Simulation summary

Q: What does PET-MAD-S 1.6+D3(BJ) (machine-learned potential) give for InSbSe3 in Cmc21?
A: The lowest optical phonon at the zone centre (negative if imaginary) is 22.10 cm⁻¹.

Experiment gives undoped Cd3O4Zn (alloy, Fm-3m) an optical gap of 2.8 eV.
Task: estimate the EV93 result for a neutral vacant Zn site in Cd3O4Zn in Cmmm (32-atom supercell).
Answer: calculated widest gap near the Fermi level 0.376 eV and calculated gap between filled and empty levels 0.000 eV